Task: estimate the WC result for SnSi5 (P3m1).
Answer: formation enthalpy 0.10 eV/atom

Q: What does DFT-LDA give for wurtzite GaP (P63mc) (+2% (10-10) biaxial strain, out-of-plane dimension fixed)?
A: The min. optical phonon freq. at Γ (imag. as negative) is 77.86 1/cm.

Q: What does HSE06 hybrid DFT give for ordered Mg0.5Zn0.5WO4 (P2) (biaxially strained by +1% in the (001) plane)?
A: The theoretical band gap is 4.31 eV.

Task: estimate the DFT (PBEsol) result for Si4GeCSn2 (Cm) (biaxially strained by -0.75% in the (001) plane).
Answer: atomic volume 20.5 Å³ per atom

Q: What does DFT (PBE) give for fluorite-type SnO2?
A: The formation enthalpy is -1.24 eV/atom.
Experiment gives SnO2 (cassiterite, P42/mnm) a formation enthalpy of -2.0063 eV/atom (298 K).

Task: estimate the DFT (PBEsol) result for CrNbO4 (Cmmm).
Answer: magnetic moment per atom 0.50 Bohr magnetons per atom

Q: What does MACE-MPA-0 (machine-learned potential) give for YLuSe2F2 (R-3m) (biaxially strained by -0.8% in the (0001) plane)?
A: The atomic volume is 21.1 Å³ per atom.

Q: What does r2SCAN meta-GGA give for VNbO4 (Cmmm) (biaxially strained by +3% in the (001) plane)?
A: The magnetic moment per atom is 0.33 Bohr magnetons per atom.

Task: estimate the DFT-LDA result for ordered Hg0.5Zn0.5S (R3m) (biaxially strained by +1% in the (0001) plane).
Answer: energy difference ΔE with respect to the unstrained lattice 1.512 meV/atom and average in-plane stress (tensile positive) 1.110 GPa

Q: What does DFT-LDA give for CdO (Fm-3m) (at 16 gigapascals)?
A: The atomic volume is 11.4 Å³ per atom.
As measured, CdO (Fm-3m) at ambient pressure has a volume of 12.94 Å³/atom (diffraction).

Task: estimate the WC result for Ag6ZnSi (Pmm2) (+1.5% biaxial strain in the (001) plane).
Answer: near-Fermi-level density of states (DOS, window half-width ≈ 0.2 eV) 0.240 states/eV per atom, energy difference ΔE with respect to the unstrained lattice 3.809 meV/atom and average in-plane stress (tensile positive) 2.405 GPa

Task: estimate the PBE+D3(BJ) result for Hg2Sb2Te5 (P-3m1).
Answer: atomic volume 29.4 Å³ per atom

Task: estimate the PET-OMat-S (machine-learned potential) result for beta-Ga2O3 (C2/m) (strained +2.25% in shear between [001] and [010]).
Answer: energy difference ΔE with respect to the unstrained lattice 0.737 meV/atom and stress in shear 0.922 GPa

Q: What does SevenNet-0 (machine-learned potential) give for ScFe3Mn3Sn6 (P6mm) (biaxially strained by -0.75% in the (0001) plane)?
A: The energy difference ΔE with respect to the unstrained lattice is 1.083 meV/atom and the average in-plane stress (tensile positive) is -1.338 GPa.

Q: What does PET-MAD-S 1.6 (machine-learned potential) give for WC-type NbN (P-6m2) (biaxially strained by +0.5% in the (0001) plane) (remark: without LO-TO splitting)?
A: The highest phonon wavenumber at q = 0 (without LO–TO splitting) is 509 1/cm.

Q: What does PET-OMAD-S+D3(BJ) (machine-learned potential) give for BiInSe2Te (R3m)?
A: The shear modulus (VRH average) is 27.77 GPa, the Young's modulus (Voigt–Reuss–Hill average) is 71.04 GPa, the elastic constant C11 is 99.36 GPa, the elastic constant C12 is 39.26 GPa, the elastic constant C13 is 33.76 GPa and the elastic constant C33 is 75.25 GPa.

Q: What does DFT (PBEsol) give for a two-dimensional crystal of NbSe2 (uniaxial ΔL/L_0 = +0.5% along the in-plane direction orthogonal to a shortest lattice vector)?
A: The E_vac − E_F is 5.60 eV.

Task: estimate the MACE-MPA-0 (machine-learned potential) result for B2 NiMn (Pm-3m).
Answer: polycrystalline P-wave velocity 5.774 km/s, S-wave velocity of the polycrystalline material 3.002 km/s and Debye temperature from elastic constants 429.5 K
As measured, NiMn (L1_0, P4/mmm) has a Debye temperature of 422 K (calorimetric, low-temperature specific heat).

Task: estimate the rVV10 result for ordered Hf0.25Zr0.75O2 (I-42m) (at 3 gigapascals).
Answer: electron band mass 0.81 m_0

Q: What does DFT (PBEsol) give for Ba3SnTi2O9 (Cmmm)?
A: The atomic volume is 13.0 Å³ per atom.

Q: What does HSE06 hybrid DFT give for CuIn2SnO6 (P-6m2) (at 20 gigapascals)?
A: The maximum local spin moment is 0.775 μB.

Task: estimate the DFT (PBE) result for RbAgI2 (P-3m1) (at 2 gigapascals).
Answer: atomic volume 35.6 Å³ per atom

Q: What does SevenNet-0 (machine-learned potential) give for NiBi2 (C2/m)?
A: The atomic volume is 23.9 Å³ per atom.

Task: estimate the DFT (PBE) result for SrSeS (Cc) (with the lattice vectors of BaSeS).
Answer: theoretical band gap 1.04 eV